Task: estimate the r²SCAN result for RhZnGe (space group P4/nmm).
Answer: E_f -0.37 eV per atom

Q: What does r2SCANh give for K₂MgH₄ (space group I4/mmm)?
A: The mean atomic volume is 15.5 Å³ per atom.
In experiments on K2MgH4 (I4/mmm), the volume is 15.82 Å³/atom (diffraction).

Q: What does GGA-PBE give for zirconium monoarsenide (space group P6₃/mmc)?
A: The theoretical bandgap energy is 0.00 eV.

Q: What does r²SCAN give for delafossite silver cobalt oxide (space group R-3m)?
A: The mean atomic volume is 10.9 Å³ per atom.

Q: What does r²SCAN give for Nb₃O₇ (space group I-4m2)?
A: The ρ is 4.75 g/cm³, the E_hull (compound itself excluded from the hull) is 37 meV/atom, the cohesive energy is 6.75 eV per atom and the Fermi-level density of states is 0.29 per eV per atom.

Q: What does r²SCAN give for Na₂PdGeO₄ (space group P4/nmm) (no spin)?
A: The shear modulus μ is 39 GPa and the Young's modulus E is 102 GPa.

Q: What does GGA-PBE give for Ca(BF₄)F (space group C2/c)?
A: The ρ is 2.05 g/cm³ and the cohesive energy is 5.32 eV per atom.

Q: What does GGA-PBE give for Cs₅Nb₂S₄Cl₉ (space group Immm)?
A: The ρ is 3.26 g/cm³, the E_hull (compound itself excluded from the hull) is -22 meV/atom and the cohesive energy is 3.70 eV per atom.

Task: estimate the HSE result for KCd₄As₃ (space group R-3m).
Answer: theoretical bandgap energy 0.08 eV

Q: What does r²SCAN give for Hf₂PtAl₃ (space group P6₃/mmc)?
A: The E_f is -0.82 eV per atom.

Task: estimate the GGA-PBEsol result for TiTaRe (space group I4mm).
Answer: theoretical bandgap energy 0.00 eV

Q: What does a test of r2SCAN's magnetic order (no splitting calculated) give for LiLaMnTe₃ (space group Cmcm)?
A: The HSE06-calculated average altermagnetic (AM) splitting of opposite-spin bands is 0.000 eV.